- Ca₄Se₃S in Pm3̄m: HSE06@PBE calculated electronic band gap 3.1 eV
- MgF₂, slab cut parallel to the (100) plane, thickness ≈ 9 Å: HSE06@PBE calculated electronic band gap 8.6 eV
- Zr₄S₄TeSe₃, isolated sheet: HSE calculated electronic band gap 0.9 eV
- α-MgH₂ in P4₂/mnm, (100) facet, 15.6 Å thick film: GGA-PBEsol calculated electronic band gap 3.1 eV
- InGa2PSb2 in Imm2, (010) surface, 6.4 Å film: HSE (remark: doubtful: the step to a band edge, which was taken from another method's bands, may not hold here) calculated electronic band gap 0.0 eV
- TaVC in P3m1, (112̄0) facet, 7.6 Å thick film: GGA-PBE calculated electronic band gap 0.0 eV
- Si₂C₃ in C2/m, (001) facet, 16.9 Å thick film: DFT-LDA calculated electronic band gap 0.0 eV
- MnCl₃ in P3₂12, isolated sheet, number of layers: 1: rVV10 (remark: not the ground state) calculated electronic band gap 0.6 eV
- IrPtSi₂ in Pmn2₁, (100) facet, 3.5 Å thick film: rev-vdW-DF2 calculated electronic band gap 0.0 eV
- Sb₂SeTe₂ in Pm, (010) facet, 10.5 Å thick film: HSE calculated electronic band gap 0.6 eV; vs expt.: bulk Sb2SeTe2 (alloy, R-3m): band gap = 0.24 eV (300 K, infrared transmission)
- SiGe in Pmma: HSE06@PBE calculated electronic band gap 0.8 eV; vs expt.: Si0.5Ge0.5 (alloy, amorphous): optical gap = 1.45 eV (film, hydrogenated a-Si,Ge:H, about 50 at.% Ge, glow discharge, Tauc plot)
- MgZn4S5 in Imm2: HSE03 calculated electronic band gap 3.3 eV
- β-cristobalite SiO₂ in I4̄2d, (110) facet, 8.8 Å thick film: PBE+D3(BJ) calculated electronic band gap 3.7 eV; vs expt.: bulk SiO2 (phase not stated): band gap = 8.8 eV (approximate value)
- InScO₃ in R3c, (112̄0) facet, 10.8 Å thick film: r²SCAN calculated electronic band gap 2.6 eV
- KYAl8 in C2/m, (010) surface, 8.6 Å film: DFT-LDA calculated electronic band gap 0.0 eV
- GeSiO₄ in P4̄2₁m, (100) facet, 8.6 Å thick film: PBE0@PBE calculated electronic band gap 5.7 eV
- MnSb₄ in P1̄: RPBE calculated electronic band gap 0.0 eV
- Sb₃GaSe₂S₂Te₂ in Cm: HSE calculated electronic band gap 0.8 eV
- Sr₂ZrTiO₆ in I4/m, (100) facet, 11.2 Å thick film: GGA-PBEsol calculated electronic band gap 3.0 eV
- CdZnTe2 in P3m1, (11-20) surface, 8.8 Å film: r2SCAN+D3(BJ) calculated electronic band gap 2.2 eV
- GaAlN₂ in R3m, (112̄0) facet, 9.4 Å thick film: GGA-PBE calculated electronic band gap 2.1 eV
- wurtzite AlP in P6₃mc, (101̄0) facet, 6.7 Å thick film: PBE0@PBE calculated electronic band gap 3.2 eV; vs expt.: bulk AlP (F-43m): band gap = 2.45 eV (300 K, indirect absorption edge)
- Sr₂TiSnO₆ in I4/m, (100) facet, 5.7 Å thick film: GGA-PBE calculated electronic band gap 3.0 eV
- rutile WO2 in P42/mnm, (110) surface, 10.5 Å film: r²SCAN calculated electronic band gap 0.0 eV
- Y₃InP₃N in P4/mmm: GGA-PBEsol calculated electronic band gap 0.0 eV
- Ga₂GeSiO₇ in Cm, (010) facet, 12.4 Å thick film: HSE06@PBE calculated electronic band gap 4.5 eV
- Sc₂PCl₃ in P4/mmm: DFT-LDA calculated electronic band gap 0.0 eV
- CaSeO₄ in I4₁/a: HSE06@PBE calculated electronic band gap 5.2 eV
- KO₃Cl in Pnma, (100) facet, 20.7 Å thick film: HSE06@PBE calculated electronic band gap 6.9 eV; vs expt.: bulk KO3Cl (P21/m): band gap = 8.0 eV (reflection and photoemission yield spectra)
- RuC2 in Pmmn: r²SCAN calculated electronic band gap 0.0 eV
- BiSbSTe₂ in R3m, isolated sheet, 3-layer: HSE06@PBE calculated electronic band gap 0.6 eV
- InSe in P-1: GGA-PBEsol calculated electronic band gap 0.9 eV; vs expt.: InSe (phase not stated): band gap = 1.23 eV (single crystal, 298 K, indirect)